[PBE+D3(BJ)] VSnS4 [P2/m], (100) biaxial strain, ε = +0.75% (remark: not the ground state): a-axis length = 5.378 Å, b = 3.464 Å, lattice parameter c = 6.322 Å, density = 4.200 g cm⁻³, average distance from each atom to its closest neighbor = 2.415 Å, shortest V nearest-neighbour distance = 2.376 Å
[PBE+D3(BJ)] AgGaSSe [P3m1], lattice fixed to that of InGaSSe: near-Fermi-level density of states (DOS, window half-width ≈ 0.2 eV) = 0.714 states/eV per atom
[GGA-PBE] MnSe [R-3m], -2% biaxial strain in the (0001) plane: largest local magnetic moment (spin contribution) = 4.027 μB, energy difference ΔE with respect to the unstrained lattice = 6.356 meV atom⁻¹, ⟨σ_∥⟩ (tension positive) = -2.352 GPa
[GGA-PBEsol] CdSbInS4 [I-4]: formation energy = -0.33 eV/atom
[PET-OMat-S+D3(BJ) (machine-learned potential)] WMoS4 [P-6m2], +3.6% uniaxial strain along [0001]: energy difference ΔE with respect to the unstrained lattice = 3.150 meV atom⁻¹, uniaxial normal stress (compression negative) = 1.385 GPa
[GGA-PBE] Mn2STe [P3m1] (remark: doubtful): near-Fermi-level density of states (DOS, window half-width ≈ 0.2 eV) = 0.138 states/eV per atom
[SevenNet-l3i5 (machine-learned potential)] Li6AsO5Cl [F-43m], +0.75% biaxial strain in the (001) plane: cell volume per atom = 12.0 Å³/atom
[r²SCAN] Cd3BN3 [P4/mmm], +1% uniaxial strain along [100]: near-Fermi-level density of states (DOS, window half-width ≈ 0.2 eV) = 0.078 states/eV per atom, energy difference ΔE with respect to the unstrained lattice = 0.664 meV atom⁻¹, uniaxial normal stress (compression negative) = 1.571 GPa
[PET-MAD-S 1.6 (machine-learned potential)] BiSbSe3, two-dimensional crystal: average in-plane Young's modulus of the sheet = 53.32 N/m
[GGA-PBEsol] Pt2GaBi [Pmmn]: a-axis length = 4.083 Å, b = 5.518 Å, lattice parameter c = 6.908 Å, density = 14.27 g cm⁻³, average distance from each atom to its closest neighbor = 2.606 Å, shortest Pt nearest-neighbour distance = 2.529 Å
[SCAN] Ca2HfZrO6 [Fm-3m], lattice fixed to that of Pb2HfZrO6: calculated lowest direct bandgap = 3.950 eV
[RPBE] MoSe2, two-dimensional crystal, lattice fixed to that of MoS2: calculated electronic band gap = 1.37 eV
[PBE+U] Gd2GaAl5 [Cmcm]: largest local magnetic moment (spin contribution) = 6.950 μB
[vdW-DF] Rh2S3 [R-3c]: lowest q = 0 optical phonon frequency ν_opt (minus sign if imaginary) = 141.2 cm^-1
[SevenNet-0+D3(BJ) (machine-learned potential)] GaAlPSb [I212121], +3.6% shear, axes [100] and [001]: energy difference ΔE with respect to the unstrained lattice = 2.474 meV atom⁻¹, shearing stress (τ) = 0.911 GPa
[LDA] half-Heusler MgNiBi, pressure: 3 GPa: lowest q = 0 optical phonon frequency ν_opt (minus sign if imaginary) = 172.3 cm^-1
[GGA-PBEsol] InGa2AlO6 [Cm], +1.5% biaxial strain in (010), no Poisson relaxation: average distance from each atom to its closest neighbor = 1.893 Å, shortest O nearest-neighbour distance = 1.827 Å, longest O–X distance (X = first-shell neighbor) = 2.179 Å
[MACE-MPA-0 (machine-learned potential)] CoMnCS [Pmn21] (remark: doubtful: it relaxed to a cell whose proportions differ from the given one's by over 8%): K_0 = 111 GPa
[GGA-PBEsol] Sn2SiGe3N8 [Cm]: electron effective mass m* = 0.18 m_0
[HSE] GeZn2O3 [P3m1]: calculated lowest direct bandgap = 1.520 eV
[GGA-PBE] WMoSe4, sheet: ionization potential (IP) = 5.21 eV
[r²SCAN+D3(BJ)] Sn5ZnO6 [Pmm2], uniaxial ε_[010] = +2%, ε_⊥ = 0: m_h* (harmonic average over directions) = 0.920 m_0, energy difference ΔE with respect to the unstrained lattice = 1.815 meV atom⁻¹, uniaxial normal stress (compression negative) = 1.953 GPa
[HSE06@PBE] Sn3N4 [P31c]: calculated lowest direct bandgap = 1.461 eV [observed: Sn3N4 (γ, spinel, Fd-3m): band gap = 1.6 eV (direct, approximate)]
[GGA-PBE] MgCdZn2O4 [Amm2], (001) biaxial strain, ε = -1.2% (remark: doubtful): static relative permittivity = 9.6
[rSCAN] CuF2, two-dimensional crystal, biaxial in-plane strain ε = -1.2%: m_h* (harmonic average over directions) = 3.000 m_0, largest local magnetic moment (spin contribution) = 0.766 μB, energy difference ΔE with respect to the unstrained lattice = 4.758 meV atom⁻¹, mean normal membrane stress (tension positive) = -0.799 N/m
[SevenNet-l3i5 (machine-learned potential)] CaZnSn2O6 [R3]: K_0 = 110 GPa
[GGA-PBE] Sn2CTe6 [C222], pressure: 2 GPa: a-axis length = 6.617 Å, b = 14.29 Å, lattice parameter c = 7.735 Å, density = 4.610 g cm⁻³, average distance from each atom to its closest neighbor = 2.466 Å, shortest Te nearest-neighbour distance = 2.193 Å
[PET-OMAD-S (machine-learned potential)] C15 Laves phase TaV2, (001) biaxial strain, ε = +2.4%: cell volume per atom = 14.9 Å³/atom [observed: unstrained TaV2 (Fd-3m): volume = 15.29 Å³/atom (diffraction)]
[PBE+SOC] Ga2SbCl [P-6m2]: near-Fermi-level density of states (DOS, window half-width ≈ 0.2 eV) = 0.243 states/eV per atom
[r²SCAN] MnFePtNi [Cmmm], pressure: 1.5 GPa: magnetization M = 1.57 μB per atom
[PBE0@PBE] cubic Sr2Si [Fm-3m]: calculated electronic band gap = 1.44 eV
[GGA-PBEsol] VS2, two-dimensional crystal, -1.5% in-plane uniaxial strain perpendicular to the shortest lattice vector: average distance from each atom to its closest neighbor = 2.323 Å, geometric thickness (center to center of the outermost atoms) = 2.974 Å, shortest S nearest-neighbour distance = 2.323 Å, longest S–X distance (X = first-shell neighbor) = 2.334 Å, transverse in-plane strain ε_trans = 0.432 %